{"formula": "NaAlSi", "sg": "P4/nmm", "case": "under 4 GPa pressure", "xc": "GGA-PBEsol", "cell volume per atom [Å³/atom]": 19, "measured": "NaAlSi (P4/nmm) at ambient pressure: volume 21.03 Å³/atom (diffraction)"}
{"formula": "AlB2-type YB2", "case": "biaxially strained by +1.5% in the (10-10) plane", "xc": "WC", "cell volume per atom [Å³/atom]": 12, "measured": "unstrained YB2 (P6/mmm): volume 11.98 Å³/atom (diffraction)"}
{"formula": "AlB2-type ScB2", "sg": "P6/mmm", "xc": "r²SCAN", "cell volume per atom [Å³/atom]": 10, "measured": "volume 10.08 Å³/atom (diffraction)"}
{"formula": "half-Heusler TiCoSb", "sg": "F-43m", "xc": "PET-OMAD-S (machine-learned potential)", "cell volume per atom [Å³/atom]": 16}
{"formula": "ordered AlAs0.75P0.25", "sg": "P-43m", "xc": "PET-OMat-S (machine-learned potential)", "cell volume per atom [Å³/atom]": 23}
{"formula": "ordered Ga0.5Al0.5N", "sg": "R3m", "xc": "PBE+D3(BJ)", "cell volume per atom [Å³/atom]": 11}
{"formula": "Cs2ZrCl6", "sg": "Fm-3m", "xc": "GGA-PBEsol", "cell volume per atom [Å³/atom]": 31, "measured": "volume 31.50 Å³/atom (diffraction)"}
{"formula": "B1 MgS", "xc": "GGA-PBEsol", "cell volume per atom [Å³/atom]": 17, "measured": "volume 17.61 Å³/atom (diffraction)"}
{"formula": "HfRuPtSi2", "sg": "I-4m2", "xc": "r²SCAN", "cell volume per atom [Å³/atom]": 15}
{"formula": "vacancy-ordered double perovskite Cs2TeCl6", "sg": "Fm-3m", "xc": "r²SCAN", "cell volume per atom [Å³/atom]": 33, "measured": "volume 31.69 Å³/atom (diffraction)"}
{"formula": "chalcopyrite AgGaS2", "xc": "GGA-PBE", "cell volume per atom [Å³/atom]": 22, "measured": "volume 21.15 Å³/atom (diffraction)"}
{"formula": "ordered Si0.5Ge0.5", "sg": "Imm2", "xc": "WC", "cell volume per atom [Å³/atom]": 23}
{"formula": "Ag", "sg": "Im-3m", "xc": "MEAM (force field)", "cell volume per atom [Å³/atom]": 17, "measured": "Ag (Fm-3m): volume 17.06 Å³/atom (diffraction)"}
{"formula": "MgZnO2", "sg": "R-3m", "case": "+3% biaxial strain in the (0001) plane", "xc": "LDA", "cell volume per atom [Å³/atom]": 10}
{"formula": "wurtzite AlN", "sg": "P6_3mc", "case": "under 3 GPa pressure", "xc": "MEAM (force field)", "cell volume per atom [Å³/atom]": 10, "measured": "AlN (P63mc) at ambient pressure: volume 10.43 Å³/atom (diffraction)"}
{"formula": "K2ClF", "sg": "P4/mmm", "xc": "GGA-PBEsol", "cell volume per atom [Å³/atom]": 25}
{"formula": "YB2C2", "sg": "P4/mbm", "xc": "GGA-PBEsol", "cell volume per atom [Å³/atom]": 10}
{"formula": "WMoAgAl5", "sg": "P4/mmm", "xc": "PET-OMat-S (machine-learned potential)", "cell volume per atom [Å³/atom]": 16}
{"formula": "rutile SnO2", "case": "biaxially strained by -2.4% in the (001) plane", "xc": "rigid-ion Morse (force field)", "cell volume per atom [Å³/atom]": 12, "measured": "unstrained SnO2 (P42/mnm): volume 11.97 Å³/atom (diffraction)"}
{"formula": "Ag2S", "sg": "Pn-3m", "xc": "GGA-PBEsol", "cell volume per atom [Å³/atom]": 25, "measured": "Ag2S (P21/c): volume 17.97 Å³/atom (diffraction)"}
{"formula": "Li3Ag", "sg": "Pm-3m", "xc": "r²SCAN+D4", "cell volume per atom [Å³/atom]": 17}
{"formula": "Mg2STe", "sg": "P-4m2", "xc": "r²SCAN+rVV10", "cell volume per atom [Å³/atom]": 27}
{"formula": "rutile ZnF2", "sg": "P4_2/mnm", "case": "under 6 GPa pressure", "xc": "MS2", "cell volume per atom [Å³/atom]": 11, "measured": "ZnF2 (P42/mnm) at ambient pressure: volume 11.56 Å³/atom (diffraction)"}
{"formula": "ScGaN2", "sg": "P-4m2", "xc": "PET-MAD-S 1.6 (machine-learned potential)", "cell volume per atom [Å³/atom]": 13}